MgHgZnTe3 (P3m1), P3m1 order with 50% unlike pairs by SevenNet-0 (machine-learned potential) → formation energy -0.51 eV/atom
ScTaS<sub>2</sub>Te<sub>2</sub> (No. 156) by PBE (remark: doubtful: it includes the strain energy of another functional's geometry) → formation energy -0.90 eV/atom
Ca<sub>3</sub>PBi (No. 187) by r2SCAN → formation energy -0.95 eV/atom
manganese ditelluride (No. 194) by r2SCAN (remark: doubtful: it includes the strain energy of another functional's geometry) → formation energy -0.28 eV/atom; vs experiment: MnTe2 (Pa-3): formation enthalpy -125 kJ/mol (at 298 K, from electromotive forces at 300–450 K)
CsGeFI2 (Pm) by PET-MAD-S 1.6 (machine-learned potential) → formation energy -1.56 eV/atom
titanium niobium aluminum carbide (TiNbAlC) (No. 164) by PBEsol → formation energy -0.68 eV/atom
Fe-Mn-Pt-Ni compound FeMnPtNi (No. 47) by PBEsol (remark: not the ground state) → formation energy -0.09 eV/atom
ordered WSnSe<sub>0.5</sub>Te<sub>3.5</sub> (No. 6) by rev-vdW-DF2 → formation energy -0.02 eV/atom
tetragonal lead titanate by WC (remark: doubtful: it includes the strain energy of another functional's geometry) → formation energy -2.38 eV/atom; vs experiment: formation enthalpy -1198.7 kJ/mol (macedonite, 298.15 K)
ordered AlSe<sub>0.5</sub>S<sub>0.5</sub> (No. 31) by MACE-MPA-0 (machine-learned potential) (remark: doubtful: it relaxed to a cell whose proportions differ from the given one's by over 8%) → formation energy -0.71 eV/atom
BaCaOS (No. 160) by revTPSS (remark: doubtful: it includes the strain energy of another functional's geometry) → formation energy -2.32 eV/atom
hafnium zirconium tin oxide (Hf<sub>2</sub>ZrSnO<sub>8</sub>) (No. 25) by r2SCAN (remark: doubtful: it includes the strain energy of another functional's geometry) → formation energy -3.31 eV/atom
HoNiPb (Pnma) by PBE → formation energy -0.41 eV/atom
HgPbSSe (No. 25) by LDA → formation energy -0.21 eV/atom
Sn3C2Ge (P3m1) by PET-OMat-S (machine-learned potential) (remark: doubtful: it includes the strain energy of another functional's geometry) → formation energy 0.72 eV/atom
potassium lanthanum titanium oxide (KLaTi<sub>2</sub>O<sub>6</sub>) (No. 25) by SevenNet-l3i5 (machine-learned potential) → formation energy -3.06 eV/atom
calcium trisulfide (No. 25) by SevenNet-0 (machine-learned potential) → formation energy -0.81 eV/atom
Al<sub>3</sub>PAs<sub>2</sub> (No. 44) by LDA → formation energy -0.51 eV/atom
CaMn<sub>2</sub>PAs (No. 107) by LDA (remark: doubtful: it includes the strain energy of another functional's geometry) → formation energy -0.70 eV/atom
ordered Na<sub>0.5</sub>Li<sub>0.5</sub>YS<sub>2</sub> (No. 1), P1 ordering by MACE-MPA-0+D3(BJ) (machine-learned potential) → formation energy -1.97 eV/atom
niobium titanium oxide (Nb<sub>3</sub>TiO<sub>8</sub>) (No. 12) by rSCAN (remark: doubtful: it includes the strain energy of another functional's geometry) → formation energy -2.96 eV/atom
cubic gallium nitride by WC (remark: doubtful: it includes the strain energy of another functional's geometry) → formation energy -0.57 eV/atom; vs experiment: GaN (P63mc): formation enthalpy -0.81 eV/atom (298 K, thermochemical tables)
hafnium germanate (No. 115) by r2SCAN (remark: doubtful: it includes the strain energy of another functional's geometry) → formation energy -2.60 eV/atom
Sb<sub>2</sub>GaP<sub>3</sub> (No. 44) by PBEsol → formation energy 0.03 eV/atom
Pd-Al compound PdAl<sub>4</sub> (No. 68) by PET-OMat-S (machine-learned potential) → formation energy -0.25 eV/atom
LiLa4CuO8 (Cmmm) by r2SCAN (remark: doubtful: it includes the strain energy of another functional's geometry) → formation energy -2.99 eV/atom
ordered Cd<sub>0.5</sub>Zn<sub>0.5</sub>Te (No. 160) by AM05 → formation energy -0.30 eV/atom
zinc cobalt telluride (ZnCoTe<sub>2</sub>) (No. 47) by PBE (remark: doubtful: it includes the strain energy of another functional's geometry) → formation energy 0.16 eV/atom
cadmium magnesium arsenide (CdMg<sub>2</sub>As<sub>2</sub>) (No. 164) by MACE-MPA-0+D3(BJ) (machine-learned potential) → formation energy -0.36 eV/atom
cubic perovskite bismuth ferrite by r2SCAN (remark: doubtful: it includes the strain energy of another functional's geometry) → formation energy -1.24 eV/atom
CuBiNF (No. 156) by PBE+D3(BJ) → formation energy -0.16 eV/atom
Mg-Sc compound Mg<sub>2</sub>Sc (No. 194) by PBEsol → formation energy 0.03 eV/atom